{"formula": "cubic perovskite BaZrO3", "case": "P4/mbm before relaxation", "xc": "MACE-MPA-0 (machine-learned potential)", "cell volume per atom [Å3/atom]": 15.4, "measured": "volume 14.73 Å³/atom (diffraction)"}
{"formula": "NaBaLaBr6", "sg": "P3, #143", "xc": "PET-MAD-S 1.6 (machine-learned potential)", "cell volume per atom [Å3/atom]": 30.7}
{"formula": "WRuIr2O8", "sg": "Cmm2", "case": "+3% uniaxial strain along [100]", "xc": "LDA", "cell volume per atom [Å3/atom]": 10.6}
{"formula": "TiV2CrC4", "sg": "R3m, #160", "case": "biaxial ε∥ = +1.5%, (0001) plane", "xc": "PET-OMat-S (machine-learned potential)", "cell volume per atom [Å3/atom]": 9.3}
{"formula": "Ag2Cu4Pt", "sg": "Imm2, #44", "case": "+2.4% strain applied along the [100] axis", "xc": "r2SCAN", "cell volume per atom [Å3/atom]": 13.8}
{"formula": "Y3RhAgPdGa3", "sg": "P-6, #174", "case": "-0.75% strain applied along the [11-20] axis", "xc": "r2SCAN", "cell volume per atom [Å3/atom]": 19.8}
{"formula": "Hg2ZnO3", "sg": "Cmc21, #36", "xc": "SevenNet-l3i5 (machine-learned potential)", "cell volume per atom [Å3/atom]": 16.2}
{"formula": "Cr3Si-type Mo3Al", "case": "-2% strain applied along the [111] axis", "xc": "r2SCAN", "cell volume per atom [Å3/atom]": 15.0}
{"formula": "Na3BiSe4", "sg": "Cmmm, #65", "xc": "PET-OMAD-S (machine-learned potential)", "cell volume per atom [Å3/atom]": 25.1}
{"formula": "In4Ga2Sb3As3", "sg": "P-4m2, #115", "xc": "r2SCAN", "cell volume per atom [Å3/atom]": 29.7}
{"formula": "Mg2AuInS4", "sg": "I-42m, #121", "case": "biaxial ε∥ = +2%, (001) plane", "xc": "HSE06", "cell volume per atom [Å3/atom]": 23.6}
{"formula": "Cd2GeSiAs4", "sg": "I-42m, #121", "xc": "r2SCAN", "cell volume per atom [Å3/atom]": 24.8}
{"formula": "Cs2SiS3", "sg": "C2/m, #12", "case": "+3% strain applied along the [100] axis", "xc": "PET-OMat-S (machine-learned potential)", "cell volume per atom [Å3/atom]": 35.7}
{"formula": "C10H5Cl2NO2", "sg": "P-1, #2", "case": "under 3 GPa", "xc": "r²SCAN+D3(BJ)", "cell volume per atom [Å3/atom]": 9.7, "measured": "C10H5Cl2NO2 (P-1) at ambient pressure: volume 11.82 Å³/atom (173 K, diffraction)"}
{"formula": "Al6C3N2", "sg": "R-3m", "xc": "HSE06", "cell volume per atom [Å3/atom]": 11.2, "measured": "volume 11.08 Å³/atom (diffraction)"}
{"formula": "TaNb5P6", "sg": "Amm2, #38", "xc": "LDA", "cell volume per atom [Å3/atom]": 15.4}